Simulation summary

Ti2CoNiSi2 (P2_1/m, monoclinic); DFT (r2SCAN); formation energy: -0.82 eV per atom
SnTiO4 (Pmmm, orthorhombic); DFT (PBEsol); formation energy: -2.39 eV per atom
Mg2CdO3 (Immm, orthorhombic); DFT (PBE); formation energy: -2.08 eV per atom
rutile titanium(IV) oxide (P4_2/mnm, tetragonal); DFT (PBE); formation energy: -3.03 eV per atom [measured: formation enthalpy -943.9 kJ/mol, or -3.261 eV/atom (298 K, CODATA review of thermochemical data)]